DFT results

* tetragonal MnAgSrAs₂ (I4̄m2, no. 119): SevenNet-0 (machine-learned potential) bulk elastic modulus 56 GPa
* Rh2O3 (R-3c), +1.5% biaxial strain in the (10-10) plane, other dimensions held: MACE-MPA-0+D3(BJ) (machine-learned potential) energy relative to the unstrained structure 7.128 meV atom⁻¹, mean biaxial stress (tension positive) 6.803 GPa
* B2 WMo (Pm-3m), -4.5% uniaxial strain along [111], other dimensions held: DFT-PBE lowest Γ-point phonon frequency excluding acoustic modes (imaginary reported as negative) 188.7 1/cm
* orthorhombic Ag₂AuSb₃ (Fmm2, no. 42), with the lattice vectors of AuAg₂In₃: DFT-PBE calculated VBM–CBM gap 0.0 eV
* Ce3Ga (Pm-3m): SevenNet-l3i5 (machine-learned potential) atomic volume 25 Å³ per atom
* Ga5Al5C6N2 (P3m1): DFT-PBEsol atomic volume 12 Å³ per atom
* tetragonal Hf₂SnSrO₆ (P4/mmm, no. 123): DFT-PBE (remark: doubtful) enthalpy of formation -2.9 eV per atom
* double perovskite ScNaCs₂Cl₆: DFT-PBE (remark: doubtful) directional harmonic mean hole mass ⟨1/mh*⟩⁻¹ 1.920 m_e
* rhombohedral WO₃ (R3̄c, no. 167): DFT-PBE calculated density 6.852 g/cm³, unit-cell edge length a 5.413 Å; vs experiment: WO3 (P21/c): density = 7.16 g/cm³
* alpha-AlNaH₄, -1.5% equibiaxial strain in (001): DFT-PBE relative change in the (001) interplanar spacing 1.052 %
* rock-salt NaCl (Fm-3m): PET-OMat-S (machine-learned potential) atomic volume 23 Å³ per atom; vs experiment: volume = 21.99 Å³/atom (293 K, diffraction)
* cubic Li₂Mg (Fd3̄m, no. 227), +2% equibiaxial strain in (001): DFT (LDA) calculated VBM–CBM gap 0.0 eV
* S₃Br, nanosheet: DFT-PBE electron affinity 5.1 eV
* SnS2 (Fd-3m): PBE+D3(BJ) atomic volume 23 Å³ per atom
* Sc4InN5 (C2/m), -1.5% uniaxial strain along [010]: DFT-PBE calculated Eg (direct) 1.308 eV
* orthorhombic Zn₃Mg₂Te₅ (Imm2, no. 44): MACE-MPA-0 (machine-learned potential) enthalpy of formation -0.6 eV per atom
* delta-TaN (Fm-3m): PBEsol+SOC density of states within about 0.2 eV of the Fermi energy 0.420 states/eV per atom
* cubic AlMo₆Ti (Pm3̄, no. 200): PBE+D2 density of states within about 0.2 eV of the Fermi energy 0.720 states/eV per atom
* willemite-II Si₃N₄, under biaxial strain of +3% in the (001) plane, other dimensions fixed: HSE06@PBE calculated VBM–CBM gap 5.3 eV; vs experiment: unstrained Si3N4 (amorphous): band gap = 5.0 eV (approximate value)
* orthorhombic Fe₂Mn (Fmmm, no. 69): PW91 density of states within about 0.2 eV of the Fermi energy 1.083 states/eV per atom, average electron speed at the Fermi level 3.016 10⁵ m/s, spin polarization ratio near the Fermi energy 51.61 %, maximum atom-resolved spin moment 2.284 Bohr magnetons
* trigonal Te (P3₁21, no. 152): DFT (LDA) elastic stiffness constant C44 48.35 GPa, Voigt-Reuss-Hill Poisson ratio ν_VRH 0.242, vL (polycrystal) 3.311 km/s, vt (polycrystal) 1.931 km/s, elastic Debye temperature θD 200.5 K; vs experiment: C44 = 31.2 GPa (trigonal, single crystal), Poisson's ratio = 0.33 (hexagonal), longitudinal speed of sound = 2610 m/s (hexagonal, 293 K), transverse speed of sound = 1.41 km/s (polycrystal, 98% dense, ultrasonic pulse-echo), Debye temperature = 152 K (compiled low-temperature limit)
* orthorhombic SnGeHf₂O₈ (Cmm2, no. 35): PBE+rVV10L atomic volume 12 Å³ per atom
* monoclinic Al₆GaYN₈ (C2/m, no. 12): MACE-MPA-0 (machine-learned potential) lowest Γ-point phonon frequency excluding acoustic modes (imaginary reported as negative) -134.0 1/cm
* tetragonal Ta₂O₅ (I4/mmm, no. 139), at a pressure of 6 GPa: DFT-PBEsol calculated Eg (direct) 1.686 eV; vs experiment: Ta2O5 (Amm2) at ambient pressure: band gap = 4.0 eV (powder, diffuse reflectance)